First-principles data

Task: estimate the DFT-PBEsol result for Pb5CdTe6 (lead cadmium telluride) (space group C2/m) (+2% strain along [100], no Poisson relaxation).
Answer: E_strain 2.883 meV per atom and σ (uniaxial, tension positive) 1.417 GPa

Q: What does DFT-PBE give for Hf3Si3N8 (space group P-6)?
A: The cell volume per atom is 13.7 Å³/atom.

Q: What does DFT-PBE give for Pb3Hf2O7 (lead hafnium oxide) (space group I4/mmm)?
A: The electron effective mass m* is 0.40 m_e.

Q: What does PET-MAD-S 1.6 (machine-learned potential) give for copper(II) oxide (space group Fm-3m) (4 GPa) (remark: without LO-TO splitting)?
A: The ω_max(Γ) is 393 cm⁻¹.
Measurements on CuO (monoclinic tenorite, C2/c) at ambient pressure find a highest zone-centre phonon of 633.5 cm⁻¹ (powder, in situ Raman).

Task: estimate the DFT (r2SCAN) result for TiTaNbC3 (space group Pm) (+3% shear strain between [001] and [100]).
Answer: density of states within about 0.4 eV of the Fermi energy 0.308 states/eV per atom, E_strain 7.375 meV per atom and τ 7.135 GPa

Task: estimate the HSE06@PBE result for Mg2Cd3Zn3O8 (magnesium cadmium zinc oxide) (space group P3m1) (+2.4% (11-20) biaxial strain).
Answer: calculated minimum vertical band gap 1.605 eV

Q: What does SevenNet-0 (machine-learned potential) give for Co2PtSi6 (space group I4/mmm)?
A: The enthalpy of formation is -0.47 eV per atom.

Task: estimate the DFT (r2SCAN) result for Cu2PbGeS4 (space group I-4) (+1.2% (001) biaxial strain) (remark: without LO-TO splitting).
Answer: ω_max(Γ) 339 cm⁻¹

Q: What does PBE+D3 give for monoclinic indium(II) selenide (+1.5% uniaxial strain parallel to [010]) (remark: without LO-TO splitting)?
A: The ω_max(Γ) is 211 cm⁻¹.
In the lab, unstrained InSe (γ (3R), R3m) shows a highest zone-centre phonon of 225 cm⁻¹ (single crystal, A1 nonpolar mode, Raman scattering).

Task: estimate the DFT-PBEsol result for TiSiC2 (space group P3m1) ((0001) plane strained biaxially by +1.5%, remaining dimensions unchanged) (remark: doubtful).
Answer: average high-frequency dielectric constant 13.79

Task: estimate the HSE06@PBE result for CdMgTe2 (cadmium magnesium telluride) (space group P3m1).
Answer: calculated energy band gap 1.95 eV

Q: What does HSE06@PBE give for CaF2 (space group Pnma)?
A: The calculated minimum vertical band gap is 9.617 eV.
As measured, CaF2 (Fm-3m) has a smallest direct gap of 12.1 eV (far-UV reflectance).